First-principles data

Calculations on BaAlBO4 (P31c) with HSE06 yield a computed band-gap energy of 6.2 eV.
With PBE, we obtain for SrRh2 (Fd-3m) a computed band-gap energy of 0.0 eV. Experiment gives it a band gap of 0 eV (C15, a metal, no gap).
Calculations on tetragonal Ac1 Mn4 Sn2 (P42/mnm) with r²SCAN yield a computed band-gap energy of 0.0 eV.
Calculations on orthorhombic Ba1 Er2 S1 Se4 Sr1 (Cmcm) with PBE (remark: 4f levels left out) yield a computed band-gap energy of 1.3 eV.
Calculations on tetragonal Ge1 In1 K1 Te4 (I-4) with r2SCAN+rVV10 yield a computed band-gap energy of 1.1 eV.
Calculations on tetragonal germanium(IV) sulfide (GeS2) (I-42d) with DD-RSH-CAM with spin-orbit coupling yield a computed band-gap energy of 4.4 eV. Experimentally, GeS2 (amorphous) has an optical gap of 3.07 eV.
With HSE06, we obtain for tetragonal Ba1 Bi1 Cs1 O4 (I4mm) a computed band-gap energy of 2.5 eV.
Calculations on orthorhombic Al1 Li3 S3 (C2221) with HSE06 yield a computed band-gap energy of 4.4 eV.
Calculations on monoclinic Cd2 Cl1 P3 (C2/c) with HSE06 yield a computed band-gap energy of 1.9 eV. Experimentally, it has a band gap of 1.87 eV (powder).
Calculations on hexagonal Ge2 Y1 (P6/mmm) with PBE yield a computed band-gap energy of 0.0 eV. Measurements on Ge2 Y1 (Cc (tetragonal), I41/amd) find a band gap of 0 eV (a metal, no gap).
Calculations on NaAu3O2 (Ibam) with HSE06 yield a computed band-gap energy of 1.8 eV.
Calculations on cubic As1 Li2 (Fm-3m) with r²SCAN yield a computed band-gap energy of 0.0 eV.